DFT results

| formula | symmetry | system | measured | functional | result |
|---|---|---|---|---|---|
| PbGa₃Te₃I₂ | #156 | - | - | r2SCAN+rVV10 | ΔH_f -0.49 eV per atom |
| Sr₃LaMnCrO₈ | #38 | - | - | r2SCAN+U | mass density 5.79 g/cc; E_hull (compound itself excluded from the hull) -11 meV/atom |
| LiBa2BiTe | P63/mmc | - | - | r2SCAN+rVV10 | net magnetization 0.00 μB per atom |
| Hf₂Ni₃Pd₃ | #194 | neutral vacant nickel site (VNi) | - | DFT-r2SCAN | change in net spin moment caused by a single vacancy 0.00 μ_B |
| Mg₃Se₂S | #194 | ion: Mg, by: vacancy, directions: 3 | - | a learned potential (on structures that it relaxed and DFT didn't) | MLIP migration energy for three-dimensional vacancy-mediated Mg diffusion 0.95 eV |
| SrBeF₄ | #141 | - | - | DFT-r2SCAN | computed E_g 8.45 eV |
| BaVO₃ | #1 | - | - | r2SCAN+U | V/N 13.0 Å³ per atom |
| orthorhombic CaTiO3 | Pnma | - | volume 11.17 Å³/atom (diffraction) | DFT-HSE06 | V/N 11.1 Å³ per atom |
| Cd₃SiO₅ | #132 | - | - | DFT-r2SCAN | mass density 6.34 g/cc; E_hull (compound itself excluded from the hull) 108 meV/atom; crystal binding energy relative to isolated atoms 4.24 eV per atom |
| Al2Si2Te7 | C2 | - | - | DFT-r2SCAN | net magnetization 0.00 μB per atom |
| CdInO(OH)₂F | #8 | - | - | r2SCAN+rVV10 | bulk modulus 80 GPa |
| TaVO₅ | #62 | - | - | r2SCAN+U | computed E_g 2.58 eV |